a-InGaO (In:Ga = 1:5), O atom (bonded to 3 Ga; 3.21 Å from the defect) at an O vacancy (charge 0; the missing O was bonded to 3 Ga; nearest metals Ga at 1.4 Å, Ga at 1.8 Å, Ga at 2.2 Å, Ga at 3.4 Å and Ga at 3.4 Å) by DFT-r2SCAN (remark: not checked against measurements; a learned potential made the glass; with the core hole its sign may differ) -> initial-state O 1s binding energy relative to the average for oxygen in the defect-free film 0.04 eV, O 1s binding energy shift without final-state effects, relative to the same atom in the absence of the defect -0.09 eV
ordered Ga0.875Al0.125As (F-43m), carbon replacing aluminum, an ordered alloy by DFT-HSE06 (remark: this method missed its lab check) -> max. stable charge state q 1 e, lowest charge state that is stable -1 e
amorphous multicomponent oxide with In, Ga and Zn cations in a mole ratio of 2:1:3, O atom (neighbours Zn at 2.01 Å (which has 4 O), Zn at 2.04 Å (5 O), In at 2.12 Å (5 O), In at 2.15 Å (5 O); 2.12 Å from the defect) at an O vacancy (charge +2; the missing O was bonded to 1 In, 1 Ga and 2 Zn; nearest metals Zn at 1.8 Å, In at 2.1 Å, Zn at 2.5 Å, Ga at 2.7 Å and Zn at 3.1 Å), 1 eV broadening, energy scale calibrated to ZnO's measured peak by r²SCAN with a full core hole (remark: such values missed their lab check; a learned potential made the glass; includes a lasting rearrangement of the glass) -> O K-edge onset energy (σ = 0.25 Mb) 531.26 eV, centroid energy of the O K-edge absorption spectrum between 528 and 548 eV 538.77 eV, energy of the 1st of 5 peaks in the oxygen K-edge X-ray absorption spectrum 532.4 eV, energy of the 2nd of 5 peaks in the O K-edge XANES 534.3 eV, E_peak (O K-edge absorption, peak 3 of 5) 538.3 eV, photon energy of the 4th of 5 absorption maxima at the oxygen K edge 543.5 eV
InSb (F-43m) with Bi on 1.56% of the Sb sites (2.3×10²⁰ cm⁻³), periodic array of neutral dopants, at the undoped r2SCAN+rVV10 lattice, no spin-orbit coupling by LAK on r²SCAN geometries (remark: not checked against measurements) -> number of free charge carriers in the host bands per impurity atom 0.00
4H-SiC:Be (P63mc, [Be] = 3.0×10²¹ cm⁻³, 6.25% of C sites), periodic array of neutral dopants, site beside 4 Si (quasi-cubic), at the undoped r2SCAN lattice, site symmetry 3m, no spin-orbit coupling by HSE06 on r²SCAN geometries (remark: not checked against measurements; another form is close in energy, and other methods may prefer it; the valence band edge is ill-defined) -> calculated second-lowest majority-spin in-gap impurity band, mean energy above the VBM 0.90 eV, calculated bottom of the second-lowest in-gap impurity band in the majority-spin channel, referenced to the valence band maximum 0.63 eV, calculated E_top of the second-lowest majority-spin gap impurity band, referenced to EV 2.64 eV, fractional occupancy of the second-lowest impurity band in the band gap, majority spin 89 %, Be site projection of the second-lowest spin-majority in-gap defect band 29 %, proportion of the second-lowest in-gap impurity band localised on the neighbours of Be (majority spin) 31 %
the reaction Si2Cl6* → SiCl2SiCl3* + Cl* on Si-terminated CoSi2(111) precovered with 1.8 PF3 per nm², 1.12 nm² cell by rev-vdW-DF2 (remark: this method missed its lab check on clean surfaces' barriers) -> transition-state energy relative to the adsorbed reactant 1.12 eV, transition-state energy referenced to the vapour-phase reactant 0.50 eV, transition-state destabilization relative to the clean surface, both energies referenced to the gas (positive = less stable) 0.15 eV
W (Im-3m), Re solute substituting for W at the 71° mixed dislocation with Burgers vector 1/2⟨111⟩, Burgers vector 1/2⟨111⟩, line along ⟨111⟩, glide plane (110), one defect per 8.2 Å of line by r²SCAN on PBEsol geometries (remark: this method missed its lab check) -> Eb to the dislocation, positive if attractive 0.50 eV
clean Pd(111), C atom (in C2H5; bonded to 3 H and C) of the adsorbed product of the step ZnEt2 → ZnEt* + Et*, coverage 0.95 per nm² by RPBE ΔSCF on r²SCAN+rVV10 geometries (remark: not checked against measurements; the product may have lower forms) -> C 1s core-level shift vs. C bonded to 3 H and C in gaseous DEZ (adsorbate-free surface work function added) -1.41 eV
zinc-blende GaP (F-43m), ruthenium replacing gallium, in its lowest form at each charge by DFT-HSE06 (remark: not checked against measurements) -> hydrostatic strain-induced shift in formation energy for charge state q = 0 at ΔV/V = -1.5% -38 meV, hydrostatic strain-induced shift in formation energy for charge state q = 0 at ΔV/V = +1.5% 37 meV, strain-induced change in formation energy of the defect in charge state 0, most favourable orientation, (001) biaxial strain of -2% -144 meV, strain-induced change in formation energy of the defect in charge state 0, most favourable orientation, (001) biaxial strain of +2% -19 meV, change in defect formation energy at -1% strain under uniaxial stress along [110] for charge state 0, most favorable orientation -31 meV, change in defect formation energy at +1% strain under uniaxial stress along [110] for charge state 0, most favorable orientation -39 meV
TiC (Fm-3m), vacancy-mediated migration of lithium, on Ti's site, paired with a vacancy of Ti by PBEsol on r²SCAN geometries (remark: not checked against measurements) -> solute–vacancy binding enthalpy at 0 K (positive when the pair is bound) 1.67 eV
a Si vacancy near the interface of SiO2 on relaxed Si0.5Ge0.5(001), 4.9 Å into the Si0.5Ge0.5 from interface 2, at a site bonded to 2 Ge + 2 Si by HISS (remark: one site in one model; one charge is only metastable; the defect moves or rebonds away from this site; a nearby site is lower; a lower state of another sort isn't counted; its rebonding leaves an atom further out short of a bond; the same calculation in HSE06 missed its lab check) -> -1/-2 CTL relative to the Si0.5Ge0.5 VBM -0.04 eV
bare Pt(111), C atom (in C5H16NSi2; bonded to 3 H and Si; one of 5 alike) of reacted SiMe3(NHSiMe3) (split into C5H16NSi2 (on Pt) and CH3 (on Pt)), coverage 0.94 per nm² by r²SCAN+rVV10 (remark: other products may be lower) -> bonded C–H distance 1.09 Å, bonded C–Si distance 1.88 Å, vertical distance above the highest heavy atom of the adsorbate-free surface 3.5 Å
rock-salt MgO, boron replacing magnesium neighboring titanium replacing magnesium, charge -1, spin 1, about Cs symmetry, nucleus: O with 5 Mg at 1.98 to 2.06 Å, 4.7 Å from the atom with the most spin by r²SCAN on HSE06 geometries -> CQ(¹⁷O) 1.46 MHz, ∫(ρ↑ − ρ↓) dV over the atom's Voronoi cell 0.009 electrons
pristine rutile GeO2(110) after adsorption of 3.7 HBr/nm², 1.07 nm² cell by r²SCAN+rVV10 (remark: from a provisional projection; sensitive to the slab's thickness) -> mean ICOHP of the intact O–Ge back bonds before modification, for surface O bonded to 1 H of the added atoms -7.64 eV, mean ICOHP per intact O–Ge back bond in the modified surface, surface O carrying 1 added H -5.29 eV
adsorbed W monomer on Cu(110) stretched biaxially by 3% by RPBE (remark: not checked against measurements; the adatom is metastable, as it's lower once it enters or rearranges the surface; functionals disagree on its spin) -> hopping diffusion barrier along the second easiest direction 1.558 eV, Ea (exchange mechanism, adatom with surface atom) 0.094 eV
Nb (Im-3m), B_i diffusion by r²SCAN + harmonic transition-state theory (remark: this method missed its lab check on diffusivities) -> base-10 logarithm of the diffusivity D (m²/s) at 100 °C -18.1, base-10 logarithm of the diffusivity D (m²/s) at 400 °C -13.0, base-10 logarithm of the diffusivity D (m²/s) at 800 °C -10.6, apparent activation energy of the diffusion coefficient at 400 °C 0.86 eV, log₁₀ of the diffusivity prefactor in m²/s at 400 °C -6.6
clean β-Ga2O3(010), ligand transfer O* + Hacac → O-H* + acac*, which hands acac to a top Ga atom (originally bonded to 3 O), 1.37 nm² cell by rev-vdW-DF2//r²SCAN+rVV10 (remark: not checked against measurements; the surface is metastable, as it has a lower form) -> reaction energy for the most stable surface form found, from separated reactants to product -3.28 eV
rutile TiO2 (P42/mnm), technetium replacing titanium, charge -2, spin 3/2, about Cs symmetry, nucleus: O with 2 Ti at 1.86 to 1.95 Å and 1 Tc at 2.06 Å, 2.06 Å from the atom with the most spin, mean of 2 alike by DFT-HSE06 (remark: this charge is never the stable one) -> oxygen-17 hyperfine interaction tensor eigenvalue closest to zero 0.34 MHz, oxygen-17 hyperfine interaction tensor eigenvalue with the middle absolute value 1.52 MHz, oxygen-17 hyperfine interaction tensor eigenvalue farthest from zero -4.14 MHz, core correction A1c to the ¹⁷O Fermi-contact hyperfine coupling 1.07 MHz
gaseous Co(CO)2(NO)(PMe3)⁺, doublet, cation of: dicarbonyl(nitrosyl)(trimethylphosphine)cobalt by ωB97X-D3(BJ) -> C-Co-P bond angle 95 degrees, N-Co-P bond angle 93 degrees
amorphous HfO2 on monolayer WS2, O atom (bonded to 3 Hf at 1.99 to 2.08 Å; 4.4 Å from the defect's centre; 4.1 Å into the amorphous HfO2 from the other interface) at an O vacancy (charge 0; 6.2 Å into the amorphous HfO2 from the interface) in a stack by r²SCAN ΔSCF on HSE06+D3(BJ) geometries (remark: atoms' shifts narrowly missed their lab check; one small model of the interface) -> XPS binding-energy shift of O 1s from the same atom's defect-free value -0.04 eV
amorphous multicomponent oxide with In, Ga and Zn cations in a mole ratio of 1:1:2, Zn atom (bonded to 4 O at 1.90 to 2.06 Å), defect-free, quenched sample 7 by DFT-r2SCAN (remark: such values missed their lab check; a learned potential made the glass) -> ⁶⁷Zn quadrupolar coupling constant C_Q 21.6 MHz, quadrupole asymmetry parameter η 0.80
rs-AlN with 4.17 cation% Nd, stress-free, one quasi-random Al46Nd2N48 cell by r²SCAN+rVV10 -> cell volume normalised by the number of cation sites 17.31 Å³
a-InZnO (In:Zn = 5:1), In atom (bonded to 6 O at 2.04 to 2.41 Å), defect-free, quenched sample 7 by HSE06 on r²SCAN geometries (remark: such values missed their lab check, which had only other elements; a learned potential made the glass) -> C_Q (e²qQ/h) of ¹¹⁵In -306 MHz
α-cristobalite SiO2(101) with 4.9 single silanols per nm², band of the torsion of OH bonded to Hf (the lower in wavenumber of 2 such; one mode per cell) at the reacting site before the step O-Hf(C5H5)(OH)2* + H2O → O-Hf(OH)3* + CpH (earlier: HfCp(NMe2)3 binds at O-H and loses NMe2 as HNMe2, then H2O replaces the grafted group's NMe2 with OH, releasing HNMe2 (twice)), 1.6 nm² cell by DFT-PBEsol (remark: not checked against measurements; less sure, as it couples to atoms that were held) -> integrated IR absorption intensity per cell, polarised along the surface normal 31 km/mol
clean Ni(111), ordered monolayer of C6H6O (R-OH → RO* + ½ H2, R = phenyl), 3.85 molecules per nm², 2 per cell by rev-vdW-DF2 (remark: this kind of calculation missed its lab check; a ring has leant over, and binds through its carbons) -> ML thickness (top atom of uncoated substrate to top atom of film, leaving out H) 3.8 Å
single Sc atom on S-deficient freestanding monolayer 1T-HfS2, one S atom removed from the top surface by rev-vdW-DF2 on r²SCAN+rVV10 geometries (remark: the same calculation in r2SCAN+rVV10 missed its lab check; may not be converged) -> transition-state energy relative to the isolated atom, for passage through the sheet -2.04 eV, transition-state energy for passing through the sheet, relative to an adatom on the pristine sheet 2.36 eV
a-InGaO (In:Ga = 1:1), O atom (bonded to 1 In and 2 Ga; 2.88 Å from the defect) at an O vacancy (charge +2; the missing O was bonded to 1 In and 2 Ga; nearest metals Ga at 1.8 Å, In at 1.9 Å, Ga at 2.9 Å, Ga at 3.2 Å and In at 3.7 Å) by DFT-r2SCAN (remark: not checked against measurements; a learned potential made the glass; without the cell's charged background, about 0.2 eV higher per unit of positive charge; with the core hole its sign may differ) -> initial-state O 1s binding energy relative to the average for oxygen in the defect-free film 0.31 eV, O 1s binding energy shift without final-state effects, relative to the same atom in the absence of the defect 0.15 eV
C14 YOs2 (P63/mmc) by RPBE (remark: not checked against measurements; the phonons aren't converged; the lattice has imaginary phonons at 295 K in one or more functionals) -> electron-phonon mass enhancement parameter λ 1.37, transport e-ph coupling strength in the a direction, λtr,a 1.37, transport electron-phonon coupling strength λtr for current along c 1.27, logarithmic mean phonon energy, ω_log 9.81 meV [expt.: electron–phonon coupling constant = 0.63 (hexagonal Laves C14, MgZn2-type, by McMillan's formula, heat capacity with McMillan inversion)]
anatase TiO2 (I41/amd) with Cl on 0.781% of the O sites (4.6×10²⁰ cm⁻³), periodic array of neutral dopants, at the undoped r2SCAN lattice, site symmetry m, no spin-orbit coupling by DFT-r2SCAN (remark: the same calculation in HSE06 missed its lab check; another form is close in energy, and other methods may prefer it) -> calculated band gap change of the undoped host at the same electron concentration in a jellium background 0.021 eV, optical effective mass of the undoped host with the same number of electrons added in a jellium background 0.773 m₀, unscreened free-carrier plasma energy of the undoped crystal with as many electrons and a uniform neutralising background 0.903 eV
Nb adatom on free-standing O-doped 1H-WSe2 monolayer (one upper-face Se replaced by O), at the transition state for passing through by r²SCAN+rVV10 (remark: the highest hop lies on one face, not in the crossing) -> z coordinate relative to the sheet's mid-plane -2.48 Å, Bader charge on the Nb atom 1.00 e, site-projected moment of Nb (Hirshfeld scheme) 0.82 μB, total magnetisation 1 μB, shortest Nb-Se distance 2.34 Å, shortest Nb-W distance 2.59 Å
SrF2(111) surface, reaction Sr* + 2 F* + 2 CH3COOH(g) → Sr vacancy + Sr(CH3COO)2(g) + 2 HF(g) at a top Sr atom (originally bonded to 7 F), 1.29 nm² cell by HSE06-D3(BJ)//r²SCAN+rVV10 (remark: r2SCAN+rVV10 missed its lab check on which materials etch) -> overall reaction energy per removed atom 5.87 eV
thermal ALD cycle Ru(EtCp)2/purge/H2/purge for Ru growth on Ru(10-11), doses: 10 Pa for 2 s then 100 Pa for 10 s, with 5 s purges by a mean-field microkinetic model on r²SCAN+rVV10//rev-vdW-DF2 (worse than guessing on published processes) (remark: this model missed its lab check; the model has no sink for the precursor's carbon, so any that stays limits growth; no growth of Ru, with solid C favoured; that may be false, as this functional puts deposition too far uphill) -> net areal density of Ru atoms added per cycle at 300 °C 0.00 atoms/nm², net areal density of Ru atoms added per cycle at 400 °C 0.013 atoms/nm²